Computed values

monoclinic NbMoS4 (#8), free-standing 2D crystal, 1 monolayer
functional: PBE+D3(BJ)
mean NN distance: 2.422 Å
thickness t measured between outermost atomic centres: 3.135 Å
lattice constant a: 3.245 Å
length of lattice vector b: 5.624 Å

Ni2Ag3, (100) slab, around 8 angstroms thick, outermost silver swapped out for copper
functional: PBEsol
largest atomic spin magnetic moment: 0.220 μB

hexagonal Mg6AlSn (#187), substitutional In on the Mg site (site 2 of 2), sublattice concentration 1/18
functional: PBE
lattice constant a: 6.259 Å
lattice constant c: 5.147 Å
average distance from the dopant site to its 12 nearest neighbors: 3.166 Å
volumetric strain based on volume per atom: 0.775 %

cubic perovskite SrTiO3, neutral antisite Ti on the Sr sublattice, cell size N_atoms = 35
functional: LDA
remark: doubtful: the cell's symmetry or starting geometry may have kept it from a lower structure
average outward displacement of the defect's nearest neighbors: -0.066 Å
largest host-atom relaxation distance: 0.135 Å

MnP-type CrP (Pnma), (100) surface, 8.0 Å film
functional: PBE
remark: doubtful
mean density of states in a window of roughly ±0.2 eV centred on E_F: 0.845 states/eV per atom
largest atomic spin magnetic moment: 1.484 μB

(11-20) trigonal SnSi5 surface (#156), H-capped slab of thickness 6.0 Å
functional: PBE0
computed bandgap energy: 2.80 eV

tetragonal Ba2FeTaO6 (#123), substitutional H on the O site (next to 2 Fe), H doping level: 16.7%
functional: PBE
mean density of states in a window of roughly ±0.4 eV centred on E_F: 0.327 states/eV per atom
spin polarisation near the Fermi level: -48.06 %

rhombohedral Sc2InGaO6 (#146)
functional: MACE-MPA-0 (machine-learned potential)
ΔH_f: -2.74 eV/atom

Ca2N (R-3m)
functional: WC
mean density of states in a window of roughly ±0.2 eV centred on E_F: 0.300 states/eV per atom
average Fermi velocity: 4.589 10⁵ m/s

Sb2STe2 (C2/m), (010) surface, 8.3 Å film
functional: PBE
surface energy: 0.14 J m⁻²

Sb3GaSe4Te2, sheet
functional: BLYP
remark: doubtful
ionisation energy: 4.54 eV

trigonal Ca6O4SeS (#164), neutral vacant O site (site 2 of 2), pure-element reservoirs, 36-atom supercell
functional: SevenNet-l3i5 (machine-learned potential)
formation energy E_f: 6.98 eV

monoclinic TiTaSi4 (#11), neutral vacant Ti site, cell size N_atoms = 24
functional: PBE+rVV10L
mean density of states in a window of roughly ±0.4 eV centred on E_F: 0.303 states/eV per atom

(1 0 0) tetragonal SrSnP surface (#129), 8.6 Å thick film
functional: PW91
remark: doubtful: the k-mesh, or the interpolation on it, may be too coarse
mean density of states in a window of roughly ±0.2 eV centred on E_F: 0.325 states/eV per atom

(1 1 0) beta-cristobalite SiO2 surface (#122), 7.1 Å thick film
functional: PBEsol
surface energy: 2.03 J m⁻²
observed: SiO2 (phase not stated): mean surface energy 0.307 J/m² (silica)

tetragonal PbF4 (#139), free-standing 2D crystal, 1 monolayer
functional: r²SCAN+D3(BJ)
ionisation energy: 11.09 eV

trigonal MgCd3O4 (#156)
functional: r2SCAN
m_e*: 0.14 m_e

(11-20) trigonal Mg2CdZnO4 surface (#156), 8.2 Å thick film
functional: PBE0@PBE
computed bandgap energy: 3.89 eV

TaWS2Se2 (P3m1), Br substituting for Se (next to 3 W), 1 in 8
functional: PBE+D3(BJ)
remark: doubtful: the average over energy may be far from the value at the Fermi level itself, and can even change the other way
mean density of states in a window of roughly ±0.4 eV centred on E_F: 0.388 states/eV per atom

(1 1 0) zinc blende GaP surface (#216), 9.7 Å thick film
functional: MACE-MPA-0 (machine-learned potential)
surface energy: 0.75 J m⁻²
observed: surface energy 1.5 J/m² (single crystal, (110) face, indentation bend fracture)

(1 1 0) cubic PbCl2 surface (#225), 7.3 Å thick film
functional: RPBE
CBM depth below vacuum: 3.08 eV

L12 Pt3Zn (Pm-3m), (111) surface, 8.9 Å film
functional: r2SCAN
mean density of states in a window of roughly ±0.2 eV centred on E_F: 0.832 states/eV per atom

tetragonal BaIn4Si3 (#123)
functional: PBE
lattice constant a: 4.758 Å
lattice constant c: 9.287 Å

trigonal InGa3Te2Se2 (#156), neutral vacant Te site (site 1 of 2), pure-element reservoirs, 32-atom supercell
functional: PBE+D3(BJ)
formation energy E_f: 2.49 eV

2H-MoTe2 (P63/mmc), sheet, 1 layer
functional: HSE06@PBE
CBM depth below vacuum: 3.32 eV
observed: MoTe2 (P63/mmc): electron affinity 4.14 eV (film, 5.6 nm, UPS valence edge combined with the Tauc gap)

(0 1 0) orthorhombic TaNb3O8 surface (#65), 10.5 Å thick film
functional: LDA
mean density of states in a window of roughly ±0.2 eV centred on E_F: 0.444 states/eV per atom

monoclinic WMoS2Te2 (#8), free-standing 2D crystal, 2-layer stack
functional: vdW-DF-C09
computed bandgap energy: 0.00 eV

orthorhombic ZnSb (Pbca)
functional: SevenNet-0 (machine-learned potential)
cell volume per atom: 25.3 Å³ per atom
observed: volume 24.41 Å³/atom (diffraction)

triclinic MnSb2Se4 (#2), neutral vacant Se site (site 4 of 4), cell size N_atoms = 28
functional: rVV10
remark: not the ground state; doubtful
spin polarisation near the Fermi level: 1.64 %

(1 1 0) tetragonal Cr2In surface (#139), 8.5 Å thick film
functional: r²SCAN+rVV10
work function Φ: 4.80 eV

(0 1 0) orthorhombic VO2 surface (#62), 3.8 Å thick film
functional: PBE+U
magnetic moment per atom: 0.33 μB per atom

(1 0 1) alpha-cristobalite-like CO2 surface (#92), 9.9 Å thick film
functional: PBE
ionisation energy: 9.41 eV